Simulation summary

MgSi(BO3)F3 (R3) by BSE on r2SCAN -> B K-edge XLD 30.60 Mb
CaPbSnSe₃ (P3m1) by r2SCAN+rVV10 -> formation energy per atom -1.12 eV per atom
Sn₂Ge₃PI (Fdd2), (010) surface by r2SCAN meta-GGA -> surface formation energy 0.38 J m⁻²
LiNi₄Be₃ (Im-3m) by r2SCAN meta-GGA -> mass density 6.25 g/cm³, formation energy with respect to competing phases 33 meV atom⁻¹, cohesive energy per atom 4.26 eV per atom, total density of states (TDOS) at E_F 0.17 per eV per atom
Sc2TiO5 (Cmc21) by r2SCAN meta-GGA -> mass density 3.63 g/cm³, formation energy with respect to competing phases -6 meV atom⁻¹, cohesive energy per atom 7.02 eV per atom
Al2WO6 (P42/mnm) by r2SCAN meta-GGA -> B_0 241 GPa
CsCu₂NbTe₄ (Ama2) by HSE06 hybrid DFT -> theoretical energy gap 1.66 eV
TaO2F (P3121) by HSE06 hybrid DFT -> theoretical energy gap 4.67 eV; vs expt.: TaO2F (perovskite-type with empty A site, Pm-3m): band gap 4.1 eV (powder, diffuse reflectance)
Mg6Ni3Mn2O12 (C2) by r2SCAN+U -> formation energy per atom -2.33 eV per atom
BaSrBiI (R3m) by r2SCAN+rVV10 -> mean atomic volume 43.1 Å³/atom
Al₂SeO₆ (P321), temperature: 300 by r2SCAN meta-GGA -> r2SCAN Boltzmann-transport lattice thermal conductivity κ_l along the best-conducting direction at 300 K 19.52 W/(m·K), direction-averaged phonon thermal conductivity of the isotopically pure crystal at 300 K from the Boltzmann transport equation with r2SCAN 18.74 W/(m·K), Γ_4ph/Γ_total of heat-carrying phonons at 300 K (r2SCAN, BTE) 1.5 %, Λ_50 at 300 K (phonon BTE, r2SCAN) 68.8 nm, BTE-calculated LTC along the a axis at 300 K using r2SCAN 17.76 W/(m·K), lattice thermal conductivity along the b axis at 300 K (BTE, r2SCAN) 17.76 W/(m·K)
TiAl3-type NbGa₃ by r2SCAN meta-GGA -> formation energy per atom -0.35 eV per atom
HfTaB4 (P6/mmm) by r2SCAN meta-GGA -> rms group velocity of electrons at the Fermi energy 9.76 10⁵ m/s
LiAl₃SiSb₂ (P3m1) by DD-RSH-CAM with spin-orbit coupling -> theoretical energy gap 1.02 eV
Ti2NbB6 (C2/m) by r2SCAN meta-GGA -> mass density 5.34 g/cm³, formation energy with respect to competing phases -5 meV atom⁻¹, cohesive energy per atom 6.87 eV per atom, total density of states (TDOS) at E_F 0.21 per eV per atom
Cs2Sr2SbAsO6 (P21), temperature: 300 by Boltzmann equation in r2SCAN -> r²SCAN-calculated mean κ_ph at 300 K 0.55 W/(m·K), smallest principal value of the lattice thermal conductivity tensor at 300 K from the Boltzmann transport equation with r²SCAN 0.52 W/(m·K), ratio of maximum to minimum directional lattice thermal conductivity at 300 K from the Boltzmann transport equation with the r2SCAN functional 1.09, r2SCAN BTE mode-averaged phonon linewidth normalized by frequency at 300 K 5.90 %, wave-like tunneling fraction of the lattice thermal conductivity at 300 K from the Boltzmann transport equation with r2SCAN 35.66 %
NpWO₆ (R-3) by r2SCAN+U -> net magnetic moment μ 0.00 μ_B/atom
SrCd₃O₄ (R-3m) by HSE06 hybrid DFT -> net magnetic moment μ 0.00 μ_B/atom
Tb₄Mn₃GeO₁₄ (R-3m), temperature: 300 by Boltzmann equation in r2SCAN+rVV10 -> r2SCAN BTE mode-averaged phonon linewidth normalized by frequency at 300 K 2.38 %, wave-like tunneling fraction of the lattice thermal conductivity at 300 K from the Boltzmann transport equation with r2SCAN 10.51 %
CaNi₂O₄ (P2/c), (10-1) surface by r2SCAN meta-GGA -> surface formation energy 0.66 J m⁻²
Li₃Cr(PO₄)₂ (C2/m) by Boltzmann equation in r2SCAN+U (remark: without scattering by spins) -> ratio of κ_ph along the most conductive direction to that along the least conductive (300 K, Boltzmann equation, r²SCAN+U) 1.87, κ_lat along the lowest-conductivity axis (T = 300 K, BTE, r²SCAN+U) 3.55 W/(m·K), r2SCAN+U BTE lattice thermal conductivity κ_lat at 300 K, averaged over x, y and z 5.25 W/(m·K), average κ_lat (r2SCAN+U, 300 K, grain size 20 nm) 2.9 W/(m·K)
Ca7Ge2Bi2 (R-3m), temperature: 900, bands: hse06, carriers: holes, doping: 19 by AMSET without the carriers' screening of phonons (r2SCAN's bands fitted to HSE06's, with spin-orbit coupling) -> Seebeck coefficient calculated with AMSET at 900 K and a hole concentration of 10¹⁹ cm⁻³ 282 uV/K, maximum p-type power factor at 900 K from AMSET 4.0 μW/(cm K²), maximum p-type power factor along the best axis at 900 K from AMSET 5.2 μW/(cm K²), AMSET p-type PF_best/PF_worst at 900 K and the optimal doping for the best axis 3.5, maximum p-type thermoelectric figure of merit at 900 K (assumed κ_L) 0.33
Cs2CuVO4 (P21/m), temperature: 300 by Boltzmann equation in PET-MAD, on a structure that the potential relaxed and DFT didn't -> mean ratio of phonon linewidth to phonon frequency at 300 K from the Boltzmann equation with MLIP force constants 19.06 %
W₂Os₂N (R-3m) by r2SCAN, with independent particles -> extinction coefficient κ of the film at a wavelength of 365 nm 3.71, n (film, λ = 365 nm) 4.62